Calculations on SnWTe4 (P3m1) with LDA yield a density of states within about 0.2 eV of the Fermi level of 0.583 states/eV per atom.

Calculations on ZrWN (Cm) with PET-MAD-S 1.6 (machine-learned potential) yield an energy of formation of -0.8 eV per atom.

Calculations on LaGaO3 (Pm-3m) with HSE06 yield a theoretical smallest direct gap of 4.966 eV. In the lab, LaGaO3 (Pnma) shows a band gap of 4.4 eV.

With r²SCAN, we obtain for CaBa3P2O (P4/mmm) a density of states within about 0.2 eV of the Fermi level of 0.135 states/eV per atom.

With MACE-MPA-0 (machine-learned potential), we obtain for Al4NiCo2Ir (Pmmm) (-1.5% biaxial strain in the (001) plane) a volume of 12 Å³ per atom.

Calculations on cobalt monosilicide (Pm-3m) (on the lattice of OsSi) with LDA yield a net moment of 0.3 μB per atom.

Calculations on ZrPbSr2O6 (Fm-3m) with HSE06 yield a theoretical smallest direct gap of 4.248 eV.

Calculations on wurtzite boron nitride with PET-OMat-S (machine-learned potential) yield a bulk modulus of 360 GPa. In experiments on BN (P63mc), the bulk modulus is 400 GPa (wurtzite, 300 K).